Simulation summary

[HSE06 hybrid DFT] CuBS₂ [I4̄2d, no. 122], Re substituting for Cu (ReCu), 10% Re-doped: calculated widest DOS gap near the Fermi level E_F = 1.192 eV, calculated electronic gap between occupied and empty levels = 1.192 eV, net spin magnetic moment per cell = 2 μB [experimental value: CuBS2 (I-42d): optical gap = 3.61 eV (at an unstated temperature, by diffuse reflectance, on a powder)]
[HSEsol] AgCNS [Pnnm, no. 58], Se substituting for N (SeN), 25% Se-doped: calculated widest DOS gap near the Fermi level E_F = 1.187 eV, calculated electronic gap between occupied and empty levels = 1.187 eV, net spin magnetic moment per cell = 1 μB, maximum site-projected spin moment = 0.380 μB [experimental value: AgCNS (C2/c): band gap = 3.4 eV (powder, nanostructure, diffuse reflectance)]